{"formula": "B1 LaSe", "case": "neutral nitrogen interstitial defect, 32-atom cell, La-rich", "xc": "rev-vdW-DF2", "remark": "doubtful: it includes the strain energy of another functional's geometry", "energy of formation [eV]": -1.0}
{"formula": "zinc-blende BP", "sg": "F-43m", "case": "(110) surface, 11.3 Å film", "xc": "WC", "remark": "doubtful: it includes the strain energy of another functional's geometry", "surface energy [J/m^2]": 2.2}
{"formula": "tetragonal CoNiSi4", "sg": "P4/mmm, #123", "case": "under -1% of biaxial strain in the (001) plane", "xc": "DFT-r2SCAN", "density of states N(E) averaged over approximately EF ± 0.4 eV [states/eV per atom]": 0.167}
{"formula": "MgBrI", "case": "sheet", "xc": "revPBE+D3(BJ)", "calculated largest energy gap near the Fermi level [eV]": 3.942, "calculated electronic gap between occupied and empty levels [eV]": 3.942}
{"formula": "AlGaN2", "sg": "P-4m2", "case": "neutral Ga vacancy, 32-atom cell", "xc": "DFT-r2SCAN", "remark": "doubtful: the cell, or its vacuum, may be too small for this result", "average nearest-neighbor outward relaxation at the defect site [angstrom]": 0.489, "displacement d_max of the most displaced host atom [angstrom]": 0.806}
{"formula": "orthorhombic Ta2VC3", "sg": "Immm, #71", "xc": "PET-MAD-S 1.6 (machine-learned potential)", "remark": "without LO-TO splitting", "highest-frequency Γ mode without LO–TO splitting [cm^-1]": 644}
{"formula": "wolframite-type MgWO4(001)", "case": "7.5 Å film", "xc": "DFT-PBE", "EA [eV]": 4.1}
{"formula": "B1 CaTe", "xc": "DFT (LDA)", "calculated Eg [eV]": 1.2, "measured": "optical gap = 4.1 eV"}
{"formula": "trigonal TaMoN2", "sg": "P-3m1, #164", "case": "sulfur dopant on a nitrogen site, 1 in 18", "xc": "DFT (LDA)", "density of states N(E) averaged over approximately EF ± 0.4 eV [states/eV per atom]": 0.394}
{"formula": "hexagonal Hf6NiSb2", "sg": "P-62m, #189", "case": "bismuth dopant on an antimony site, 25% Bi", "xc": "PW91", "density of states N(E) averaged over approximately EF ± 0.4 eV [states/eV per atom]": 0.627}
{"formula": "rhombohedral InAlS3", "sg": "R32, #155", "case": "mercury dopant on an aluminum site, 1 in 6", "xc": "DFT-PBEsol", "cell length a [angstrom]": 6.331, "c-axis length [angstrom]": 17.16, "average distance from the impurity site to the 6 nearest atoms [angstrom]": 2.862, "relative change in volume per atom [%]": 2.145}
{"formula": "rhombohedral SbI3", "sg": "R-3", "xc": "PBE+D3(BJ)", "cell length a [angstrom]": 7.387, "c-axis length [angstrom]": 20.47, "density [g cm⁻³]": 5.175, "avg. NN distance rNN [angstrom]": 3.017, "average distance from Sb to its 6 nearest neighbors [angstrom]": 3.033, "measured": "a = 7.48 Å (BiI3 type), density = 4.92 g/cm³ (290 K)"}
{"formula": "orthorhombic Cs2AgBi", "sg": "Cmcm, #63", "xc": "PBE+D3(BJ)", "volume per atom [Å³ per atom]": 42}
{"formula": "orthorhombic MoW2O9", "sg": "Cmmm, #65", "xc": "PET-OMAD-S (machine-learned potential)", "compression modulus [GPa]": 173}
{"formula": "tetragonal TiGeO4", "sg": "I41md, #109", "xc": "WC", "remark": "doubtful: it includes the strain energy of another functional's geometry", "alloy formation enthalpy from the P42/mnm parent compounds GeO2 and TiO2 [meV atom⁻¹]": 41.55}
{"formula": "monoclinic In2Ga3Al3N8", "sg": "Pm, #6", "xc": "DFT-PBEsol", "cell length a [angstrom]": 5.598, "b-axis length [angstrom]": 3.233, "c-axis length [angstrom]": 10.60}
{"formula": "trigonal CaBe2CS", "sg": "P3m1, #156", "xc": "WC", "harmonic average of the effective mass of holes over crystal directions [m_e]": 0.482}
{"formula": "rhombohedral ordered GeTe0.5Se0.5(11-20)", "sg": "R3m, #160", "case": "8.1 Å film", "xc": "DFT-PBEsol", "surface energy [J/m^2]": 0.3}
{"formula": "rhombohedral Sb2Se3", "sg": "R-3m, #166", "case": "sheet, 1 layer", "xc": "r2SCAN+D3(BJ)", "formation enthalpy [eV per atom]": -0.2}
{"formula": "tetragonal VNbO4", "sg": "P-421m, #113", "case": "neutral niobium vacancy, 24-atom cell", "xc": "DFT-PBEsol", "average nearest-neighbor outward relaxation at the defect site [angstrom]": 0.136, "displacement d_max of the most displaced host atom [angstrom]": 0.324}
{"formula": "Ga2Al2Sb3As", "sg": "Cm", "xc": "PW91", "calculated Eg [eV]": 0.3}
{"formula": "monoclinic ordered Si0.5Ge0.5", "sg": "Cm, #8", "case": "neutral lithium interstitial defect, under -2% of biaxial strain in the (11-20) plane ({110} on the underlying cubic axes), 32-atom cell, Ge-rich", "xc": "DFT-r2SCAN", "remark": "doubtful: it includes the strain energy of another functional's geometry", "energy of formation [eV]": 0.4}
{"formula": "trigonal Pb3C2Ge(11-20)", "sg": "P3m1, #156", "case": "8.0 Å film", "xc": "PET-MAD-S 1.6 (machine-learned potential)", "surface energy [J/m^2]": 0.7}
{"formula": "orthorhombic ordered W0.5Mo0.5Pt", "sg": "Pmm2, #25", "case": "gold dopant on a platinum site (site 1 of 2), 12.5% Au", "xc": "DFT-PBEsol", "density of states N(E) averaged over approximately EF ± 0.4 eV [states/eV per atom]": 0.663}